Computed values

Within r2SCAN+rVV10, C12H6Li2O4 (space group P21/c) is found to have a volume of 9.3 Å³ per atom. As measured, C12H6Li2O4 (P21/c) has a volume of 9.82 Å³/atom (298 K, diffraction).

Within r2SCAN+rVV10, LaRbS3Zn (space group Cmcm) is found to have a volume of 27.6 Å³ per atom.

C20H24N2 (space group P-1) was studied in r2SCAN+rVV10, where its volume equals 8.7 Å³ per atom. Experiment gives it a volume of 9.43 Å³/atom (293 K, diffraction).

Within DFT-r2SCAN, YbAuIn2 (space group Cmcm) is found to have a volume of 23.2 Å³ per atom. As measured, it has a volume of 23.16 Å³/atom (diffraction).

Cu2F3 (space group Imm2) was studied in DFT-r2SCAN, where its volume equals 12.3 Å³ per atom.

Pd4SnY3 (space group Pm) was studied in DFT-r2SCAN, where its volume equals 21.1 Å³ per atom.

Within r2SCAN+rVV10, Br4RaSr (space group R-3m) is found to have a volume of 36.6 Å³ per atom.

Within r2SCAN+U+rVV10, Br4CuLiRb (space group P-1) is found to have a volume of 29.0 Å³ per atom.

Ag3Cl7Sn (space group Cm) was studied in r2SCAN+rVV10, where its volume equals 23.9 Å³ per atom.

Br6KSnTl2 (space group P21/c) was studied in r2SCAN+rVV10, where its volume equals 33.9 Å³ per atom.

Within DFT-r2SCAN, CuLa2Ni (space group P21/m) is found to have a volume of 24.1 Å³ per atom.

Within DFT-r2SCAN, Co4CuSc (space group F-43m) is found to have a volume of 12.7 Å³ per atom.

Within DFT-r2SCAN, Zr4SnN3 (space group P63/mmc) is found to have a volume of 14.6 Å³ per atom.

Ba7Cu3 (space group P63mc) was studied in DFT-r2SCAN, where its volume equals 44.3 Å³ per atom.

Rb2KHg2F7 (space group I4/mmm) was studied in DFT-r2SCAN, where its volume equals 19.5 Å³ per atom.

La4ReBr5 (space group C2/m) was studied in r2SCAN+rVV10, where its volume equals 34.2 Å³ per atom.

Within DFT-r2SCAN, BaF5Sc (space group Immm) is found to have a volume of 19.4 Å³ per atom.

Within DFT-r2SCAN, Au3Sc2Zn (space group P-3m1) is found to have a volume of 18.1 Å³ per atom.

Within DFT-r2SCAN, ScPdZn3 (space group Pm-3m) is found to have a volume of 16.1 Å³ per atom.

Within DFT-r2SCAN, CuNNi2Pd (space group P4/mmm) is found to have a volume of 10.9 Å³ per atom.

F6LiPbTi (space group Cc) was studied in r2SCAN+U, where its volume equals 14.1 Å³ per atom.

Within r2SCAN+rVV10, Ba2LaIn2Bi4 (space group C2/m) is found to have a volume of 36.5 Å³ per atom.

Ba2SrOsO6 (space group I4/m) was studied in DFT-r2SCAN, where its volume equals 15.6 Å³ per atom.

Within DFT-r2SCAN, Mg6RhGa2 (space group P-62m) is found to have a volume of 18.7 Å³ per atom.

F15LaZr3 (space group R3m) was studied in DFT-r2SCAN, where its volume equals 14.5 Å³ per atom.

BaFHO (space group Pmn21) was studied in DFT-r2SCAN, where its volume equals 17.5 Å³ per atom.

Within DFT-r2SCAN, CaMgSr4 (space group P4/mmm) is found to have a volume of 47.9 Å³ per atom.

Within r2SCAN+rVV10, Sr3US6 (space group R-3c) is found to have a volume of 26.9 Å³ per atom.

F7H8N2Pa (space group P21/c) was studied in r2SCAN+rVV10, where its volume equals 9.0 Å³ per atom. When it is measured, the volume is 9.22 Å³/atom (100 K, diffraction).

Within DFT-r2SCAN, Re6CoPd (space group P-6m2) is found to have a volume of 14.0 Å³ per atom.

EuMnSe3Sr (space group Cmcm) was studied in r2SCAN+rVV10, where its volume equals 27.1 Å³ per atom.

CaFe2Ga9 (space group P6/mmm) was studied in DFT-r2SCAN, where its volume equals 16.8 Å³ per atom.